lanthanum aluminum bromide (LaAlBr6) [#2] / an estimate of Ce³⁺'s light (r²SCAN+U ΔSCF and a learned potential's force constants, scaled to measurement) / estimated Eem (Ce³⁺, 5d→4f): 3.42 eV
Sr2MnO3 [Pnma] / r²SCAN+U / net magnetic moment μ: 0.00 Bohr magnetons per atom
CsNd8Co8Si8 [Cmmm] / r²SCAN+rVV10 / volumetric mass density: 5.49 g/cm3 / energy above the lowest-energy combination of other phases: 59 meV atom⁻¹ / D(EF): 0.20 per eV per atom
B2 C4 Cr1 Ti2 V3 [#59] / r²SCAN / bulk modulus B0: 290 GPa
Ag14 Au1 Ga6 In7 O28 [#2] / r²SCANh / calculated E_gap with SO coupling: 1.46 eV / volumetric mass density: 7.44 g/cm3 / energy above the lowest-energy combination of other phases: 60 meV atom⁻¹
Sc-Zr-Cu compound ScZr2Cu2 [#139] / PBEsol, with faces that a learned potential relaxed and DFT didn't / nanoparticle formation energy ΔEf at a size of 5 nm, using slab models relaxed only with a machine-learned interatomic potential: 0.085 eV per atom
As4 Si1 Sn1 Zn2 [#121] / r²SCAN+rVV10 / net magnetic moment μ: 0.00 Bohr magnetons per atom
silver tricyanomethanide [#7], no spin / r²SCAN+D4 / volumetric mass density: 2.74 g/cm3
Au3 Ca1 Cu1 Ga1 Si3 Y3 [#194] / r²SCAN / volumetric mass density: 7.52 g/cm3 / energy above the lowest-energy combination of other phases: 49 meV atom⁻¹ / cohesive energy: 4.58 eV per atom / D(EF): 0.48 per eV per atom
Hf3Mo9N16 [P2/m] / r²SCAN / V/N: 11.2 Å3/atom
Ti-W-Co compound TiW2Co9 [#166] / r²SCAN / V/N: 11.3 Å3/atom
hafnium zirconium nitride (HfZr4N4) [#87] / r²SCAN / formation energy from the elements: -1.74 eV per atom
Mn-Co-Ni-Pt compound Mn8CoNiPt6 [#65], (111) facet / r²SCAN / surface formation energy: 1.77 J/m^2
Mo6Co5Si2 [C2/m] / PBEsol / shear modulus μ: 152 GPa / elastic modulus: 388 GPa
(10-11) Fe3 Mn3 Ru2 Sc2 Zr2 surface [#187] / r²SCAN / surface formation energy: 2.15 J/m^2
manganese uranium nitride (MnU4N8) [#123] / r²SCAN / net magnetic moment μ: 0.00 Bohr magnetons per atom
Ag3InF6 [P42/mcm] / r²SCAN+rVV10 / average electron effective mass: 0.45 m₀
sodium beryllium aluminum oxide (NaBe2AlO4) [#166] / r²SCAN / V/N: 8.2 Å3/atom
Pt-Cu compound PtCu [#123] / r²SCAN / calculated band-gap energy: 0.00 eV
niobium tungsten oxide (Nb2WO8) [#31] / r²SCAN / calculated band-gap energy: 2.45 eV
NaZr3N4 [R-3m] / r²SCAN / V/N: 12.7 Å3/atom
niobium sulfide (Nb2S) [#194] / r²SCAN+D4 / volumetric mass density: 7.19 g/cm3 / energy above the lowest-energy combination of other phases: 150 meV atom⁻¹ / D(EF): 0.68 per eV per atom
thallium manganese oxide (TlMn7O12) [#204] / r²SCAN / formation energy from the elements: -1.91 eV per atom
Li3Ti3Ta5Co8Si8 [R3m], (01-12) surface, no spin / r²SCAN (remark: may be polar) / surface formation energy: 2.63 J/m^2